## LiAuBi2Se4 (P2/m)
r²SCAN results
average volume per atom: 24.6 Å³ per atom

## C6H18F2N2Pd (C2/m)
r2SCAN+rVV10 results
average volume per atom: 7.5 Å³ per atom

## Si5Ge4Sn (Imm2), +2.4% [001] uniaxial strain
GGA-PBEsol results
average volume per atom: 22.6 Å³ per atom

## VSn2 (Fddd)
BEEF-vdW results
average volume per atom: 20.7 Å³ per atom
lab value: volume 20.24 Å³/atom (diffraction)